orthorhombic CaIrIn2 (space group No. 63) was studied in r2SCAN, where its mass density equals 8.57 g/cm^3, its formation energy ΔE_cp relative to the most competing phases equals -38 meV/atom, its cohesive energy E_c equals 4.06 eV/atom and its DOS at E_F equals 0.49 per eV per atom. monoclinic SrCu2Sb2 (space group No. 12) was studied in r2SCAN, where its mass density equals 6.71 g/cm^3, its formation energy ΔE_cp relative to the most competing phases equals -3 meV/atom, its cohesive energy E_c equals 3.44 eV/atom and its DOS at E_F equals 0.21 per eV per atom. Within RPBE, the (111) surface of PdCu2Se (space group Cmcm) is found to have a surface energy per unit area of 0.06 J/m². Within evGW0 from r²SCAN, LiNbO3-type zinc tin trioxide (space group No. 161) is found to have a lowest direct quasiparticle bandgap at the evGW₀ level of 3.86 eV. As measured, it has a band gap of 3.4 eV. Within r²SCAN+U, triclinic NaPr2MnTi2O9 (space group No. 1) (remark: 4f moments left out) is found to have a magnetization M of 0.00 μB/atom. Within r2SCAN, the (130) monoclinic Hg8Cd7PdO16 surface (space group No. 12) is found to have a surface energy per unit area of 0.47 J/m². Within r2SCAN, monoclinic HfTaN2 (space group No. 12) (spin polarization neglected) is found to have an E_f of -1.47 eV/atom. Within r2SCAN, ZrTaN (space group P4/nmm) is found to have a DOS at E_F of 0.465 per eV per atom. Within HSE06 with spin-orbit coupling, KCdSb (space group P4/nmm) is found to have a calculated energy band gap of 0.17 eV. Within r2SCAN, tetragonal Sr2Pt4SiAs2 (space group No. 119) is found to have a volume of 20.2 Å³/atom. the (01-18) rhombohedral Pb3SnTe4 surface (space group No. 166) was studied in r²SCAN+rVV10, where its E_vac − E_VBM equals 4.57 eV. Within r²SCAN+rVV10, tetragonal Li2HgSiO4 (space group No. 121) is found to have a G-modulus of 43 GPa and a Young's modulus (Y) of 112 GPa. Within r²SCAN+rVV10, rhombohedral Cd2Al2S5 (space group No. 160) is found to have an E_f of -0.91 eV/atom. columbite-type tin(IV) oxide was studied in an optimally tuned hybrid (PBE-based, with a spin-orbit correction), where its excess of the minimum direct energy gap over E_g as predicted by the optimally tuned hybrid equals 0.00 eV. Within r2SCAN, the (213) tetragonal TaMnPt2 surface (space group No. 139) is found to have a surface energy per unit area of 2.26 J/m². Within r2SCAN, the (10-10) hexagonal Sc3Ni2In3 surface (space group No. 189) (spin polarization neglected) is found to have a surface energy per unit area of 1.28 J/m². Within G0W0@r²SCAN, rhombohedral gallium monosulfide (GaS) (space group No. 166) is found to have a quasi-particle gap from single-shot GW of 2.73 eV. Experimentally, GaS (3-layer polytype, R-3m) has a band gap of 2.55 eV (film, room-temperature photoluminescence). Within LDA, rhombohedral Hf2ZrN2 (space group No. 166) is found to have an E_f of -1.75 eV/atom. rhombohedral ordered LiTa0.5Nb0.5O3 (space group No. 146) was studied in r²SCAN with spin-orbit coupling, where its overall uniaxial spin fraction at the conduction band minimum in r²SCAN equals 100 % and its valley splitting Δ_v of the valence band edge at the r²SCAN level equals 26 meV. Within HSE06, monoclinic KAsS2 (space group No. 9) is found to have a calculated energy band gap of 2.78 eV. monoclinic AgGaP2S6 (space group No. 5) was studied in r²SCAN+D4, where its bulk modulus equals 34 GPa. Within band alignment in G0W0 (on r²SCAN's bands), the (100) surface of As4Te3Se3 (space group Cm) (remark: from the mean of two unlike faces) is found to have a G₀W₀ ionisation potential (IP) of 5.25 eV and an EA (G0W0, most stable surface) of 4.71 eV. Within r²SCAN+rVV10, the (11-20) hexagonal SrPd3Cu2 surface (space group No. 191) is found to have a WF of 4.00 eV. AgCd2GaS4 (space group I-42m) was studied in r²SCAN+rVV10, where its mass density equals 4.77 g/cm^3, its formation energy ΔE_cp relative to the most competing phases equals 1 meV/atom and its cohesive energy E_c equals 3.35 eV/atom. In experiments on AgCd2GaS4 (orthorhombic, Pmn21), the density is 4.7557 g/cm³ (X-ray density). Within r²SCAN+rVV10, the (10-11) alpha-disodium carbonate surface (remark: may be polar) is found to have a surface energy per unit area of 0.78 J/m². triclinic BaNdEuNbO6 (space group No. 2) was studied in r2SCAN (remark: 4f moments left out; the magnetic order is undecided), where its magnetization M equals 0.00 μB/atom. Within HSE06, monoclinic HgCd2S3 (space group No. 9) is found to have a calculated minimum direct energy gap of 1.48 eV, a calculated SOC-corrected band gap of 1.47 eV, a mass density of 5.63 g/cm^3 and a formation energy ΔE_cp relative to the most competing phases of 3 meV/atom. Within r2SCAN, the (310) rutile-type iridium(IV) oxide surface is found to have a surface energy per unit area of 2.27 J/m². hexagonal Sc6FeAl2 (space group No. 189) was studied in r2SCAN, where its maximum magnetic moment on an individual atom equals 2.14 μB, its saturation magnetic polarisation J_s equals 0.05 T, its magnitude of the spin polarisation P at the Fermi energy equals 27 % and its min(E_non-FM) − E_FM equals 28 meV per magnetic atom. Within r²SCAN+rVV10, monoclinic RbTiSe2 (space group No. 15) is found to have a G-modulus of 9 GPa and a Young's modulus (Y) of 23 GPa. tetragonal Ba3ZnON2 (space group No. 123) was studied in r2SCAN, where its volume equals 22.1 Å³/atom. the (170) orthorhombic CaPdIn2 surface (space group No. 63) was studied in r2SCAN, where its surface energy per unit area equals 0.83 J/m².